Calculated properties

formula; space group; system; method; remark; result; experiment
luzonite-type Al0.25Ga0.75As; -; -; GFN1-xTB (tight binding); -; lowest q = 0 optical phonon frequency ν_opt (minus sign if imaginary) 55.80 1/cm; -
ordered Sn2.5Ge0.5C2; R3m, No. 160; -; PBEsol; -; mean atomic volume 18.1 Å³/atom; -
GaAl2Sb3; Imm2, No. 44; -; mBJ; -; average electron effective mass 0.20 m0; -
wurtzite cadmium telluride; P6_3mc, No. 186; -; r2SCAN+D3(BJ); -; mean atomic volume 34.3 Å³/atom; CdTe (F-43m): volume = 34.01 Å³/atom (diffraction)
ZrW5N6; C2/m; on the lattice of ZrNb5N6; PBEsol; -; "average distance from each atom to its closest neighbor 2.101 angstrom; mean distance d_avg of the 6 nearest atoms from the W site 2.214 angstrom"; -
VNbO4; Cmmm, No. 65; ferromagnetic configuration; PBEsol; -; total magnetic moment per atom 0.30 μB per atom; -
wurtzite cadmium sulfide; P6_3mc, No. 186; (11-20) plane strained biaxially by -1.2%; WC; -; calculated energy gap 1.06 eV; unstrained CdS (P63mc): band gap = 2.42 eV (bulk)
dimanganese arsenide; P4/nmm, No. 129; -; LDA; -; total magnetic moment per atom 1.55 μB per atom; -
TiNbO4; I-4m2, No. 119; applied [100]–[001] shear of +1.12%; SCAN; -; total magnetic moment per atom 0.11 μB per atom; -
AlGaAs2; P3m1; -; RPBE; -; average electron effective mass 0.05 m0; -
CoNi; R-3m, No. 166; -; r2SCAN; doubtful: it includes the strain energy of another functional's geometry; heat of formation 0.01 eV atom⁻¹; -
LaCoAl2; Cmmm; +1% biaxial strain in the (001) plane; PBE; -; "DOS within ~0.2 eV of E_F 0.974 states/eV per atom; E_strain 1.527 meV atom⁻¹; mean in-plane normal stress in the tension-positive convention 0.948 GPa"; -
PbCuO2; P4/nmm, No. 129; (001) plane strained biaxially by +1.6%; rev-vdW-DF2; -; "DOS within ~0.2 eV of E_F 0.269 states/eV per atom; E_strain 5.501 meV atom⁻¹; mean in-plane normal stress in the tension-positive convention 3.543 GPa"; -
rock-salt lead selenide; -; -; PET-OMat-S (machine-learned potential); -; mean atomic volume 30.0 Å³/atom; volume = 28.67 Å³/atom (298 K, diffraction)
Pt2Ni2GeSi3; Pm, No. 6; (001) plane strained biaxially by -1.6%; PBEsol; -; "DOS within ~0.2 eV of E_F 0.341 states/eV per atom; E_strain 6.359 meV atom⁻¹; mean in-plane normal stress in the tension-positive convention -4.590 GPa"; -
Cr2NCl; P3m1, No. 156; -; RPBE; doubtful; heat of formation -0.29 eV atom⁻¹; -
TiSiC2; P3m1, No. 156; -; PBE; -; average electron effective mass 0.94 m0; -
LiCo2GaO4; C2/m; +1% biaxial strain in the (001) plane; PBE; doubtful; DOS within ~0.2 eV of E_F 0.077 states/eV per atom; -
hcp copper; -; (11-20) plane strained biaxially by +2.4%; ADP (force field); without LO-TO splitting; highest Γ-point phonon frequency 235 1/cm; -
Ti5Ge3; P63/mcm; -; PBEsol; -; DOS within ~0.4 eV of E_F 0.736 states/eV per atom; -
copper(II) sulfide; P4_2/mmc, No. 131; -; PBE+D4; -; heat of formation -0.21 eV atom⁻¹; CuS (hexagonal, P63/mmc): formation enthalpy = -53 kJ/mol
Ti3Nb2N5; R-3m; at 12 GPa; rSCAN; -; calculated energy gap 0.00 eV; -
L12 PtAu3; Pm-3m; +1% uniaxial strain along [111]; EAM (force field); -; "E_strain 0.792 meV atom⁻¹; uniaxial stress σ (positive in tension) 1.470 GPa"; -
RhPtNi3Al10; Pm, No. 6; -; MACE-MPA-0 (machine-learned potential); -; mean atomic volume 16.1 Å³/atom; -